Simulation summary

AgIr (Cmmm) was studied in r2SCAN, where its density ρ equals 15.80 g/cm^3, its average nearest-neighbor distance equals 2.722 Å, its a equals 2.738 Å, its lattice constant b equals 4.707 Å, its lattice parameter c equals 4.896 Å and its Ag-site bond length averaged over the 10 nearest neighbours equals 2.758 Å.
GaInO₃ (R3c) was studied in PBE, where its density ρ equals 6.733 g/cm^3, its average nearest-neighbor distance equals 1.998 Å, its a equals 5.324 Å, its lattice parameter c equals 14.02 Å and its In-site bond length averaged over the 6 nearest neighbours equals 2.205 Å.
In experiments on NbAs (I41md), the density is 7.93 g/cm³ (tetragonal) and a = 3.453, c = 11.672 Å. Within PBE, niobium monoarsenide (I4₁md) is found to have a density ρ of 7.876 g/cm^3, an average nearest-neighbor distance of 2.630 Å, an a of 3.471 Å, a lattice parameter c of 11.75 Å and an As-site bond length averaged over the 6 nearest neighbours of 2.634 Å.
O₉Pb₃Sn₂Zr (P4/mmm) was studied in LDA, where its density ρ equals 9.005 g/cm^3, its average nearest-neighbor distance equals 2.190 Å, its a equals 4.077 Å, its lattice parameter c equals 12.14 Å and its Sn-site bond length averaged over the 6 nearest neighbours equals 2.028 Å.
Within PBEsol, Hf₃O₈Si (Amm2) is found to have a density ρ of 9.134 g/cm^3, an average nearest-neighbor distance of 1.906 Å, an a of 3.600 Å, a lattice constant b of 6.588 Å, a lattice parameter c of 10.60 Å and a Si-site bond length averaged over the 4 nearest neighbours of 1.819 Å.
GeN₈Si₄Zr (Pm) was studied in PBE, where its density ρ equals 3.828 g/cm^3, its average nearest-neighbor distance equals 1.772 Å, its a equals 7.924 Å, its lattice constant b equals 3.031 Å, its lattice parameter c equals 7.958 Å and its conventional unit-cell parameter β equals 118.2 deg.
ordered Cd₀.₅Hg₀.₅S (P3m1) was studied in PBEsol, where its density ρ equals 6.215 g/cm^3, its average nearest-neighbor distance equals 2.535 Å, its a equals 4.151 Å, its lattice parameter c equals 6.752 Å and its Hg-site bond length averaged over the 4 nearest neighbours equals 2.546 Å.
Li2CuSb (F-43m) (+1% biaxial strain in the (001) plane) was studied in PBEsol, where its density ρ equals 5.362 g/cm^3, its average nearest-neighbor distance equals 2.716 Å, its minimum first-shell distance around Li equals 2.716 Å, its maximum first-shell Li–neighbour separation r_max equals 2.716 Å and its strain perpendicular to the (001) plane equals -1.112 %.
W3SnS7Se (P3m1) was studied in rev-vdW-DF2, where its density ρ equals 6.976 g/cm^3, its average nearest-neighbor distance equals 2.472 Å, its a equals 3.290 Å, its lattice parameter c equals 24.73 Å and its Sn-site bond length averaged over the 6 nearest neighbours equals 2.529 Å.
Within PBE, InAlSe3 (R3c) is found to have a density ρ of 5.324 g/cm^3, an average nearest-neighbor distance of 2.591 Å, an a of 6.737 Å, a lattice parameter c of 18.03 Å and a Se-site bond length averaged over the 4 nearest neighbours of 2.696 Å.
Experiment gives NbN (Fm-3m) a density of 8.43 g/cm³ (B1 (NaCl)) and a = 4.39 Å (cubic, 298 K). niobium mononitride (Fm3̄m) was studied in PBE, where its density ρ equals 8.229 g/cm^3, its average nearest-neighbor distance equals 2.210 Å, its a equals 4.419 Å and its shortest Nb–X distance (X any atom) equals 2.210 Å.
Na₂NbO₆Ta (Pmm2) was studied in PBE, where its density ρ equals 5.447 g/cm^3, its average nearest-neighbor distance equals 2.067 Å, its a equals 3.960 Å, its lattice constant b equals 7.919 Å, its lattice parameter c equals 4.043 Å and its Na-site bond length averaged over the 12 nearest neighbours equals 2.830 Å.